Computed values

Compound & Symmetry & System & observed & Functional & Remark & Result \\
\hline
La4Se3Sn & I4/mmm & uniaxial strain ε = +1.6% along [100] & - & SG4 & - & density of states within about 0.2 eV of the Fermi level 0.444 states/eV per atom; energy relative to the unstrained cell 3.547 meV/atom; uniaxial stress, positive in tension 2.422 GPa \\
Ru2TaW3 & Cmm2 & - & - & hybrid DFT (HSE06) & - & volume 15.4 Å³/atom \\
MoO6TaV2 & R3 & at a pressure of 2.5 GPa & - & SevenNet-l3i5 (machine-learned potential) & without LO-TO splitting & top optical phonon 693 cm-1 \\
CuPd2Sc & I4/mmm & - & - & DFT-PBEsol & - & volume 14.8 Å³/atom \\
AlFeO2Sr6 & Fm-3m & uniaxial strain ε = -0.5% along [111] & - & optB88-vdW+U & - & net moment 0.19 μB/atom \\
CCdN2 & R-3m & - & volume 13.10 Å³/atom (diffraction) & DFT-PBEsol & - & volume 13.1 Å³/atom \\
Pt3Se4Te2 & P3m1 & at a pressure of 2 GPa & - & r²SCAN+D3(BJ) & - & volume 21.1 Å³/atom \\
LaAg2 & I4/mmm & - & - & DFT (r2SCAN) & - & resistivity times mean free path, ρλ (in the basal plane) 13.54 10⁻¹⁶ Ω m²; resistivity times mean free path, ρλ (along c) 15.57 10⁻¹⁶ Ω m² \\
AgLaS3Sr & C2/m & - & - & DFT (r2SCAN) & - & energy of formation -1.90 eV/atom \\
AgAlZn2 & I-4m2 & - & - & DFT-PBEsol & - & bulk modulus 95 GPa \\
Hg8S6SeTe & Pm & - & - & optB88-vdW & - & calculated band gap 0.00 eV \\
2H-AuAlO2 & P63/mmc & - & - & DFT (r2SCAN) & - & calculated smallest direct gap 2.236 eV \\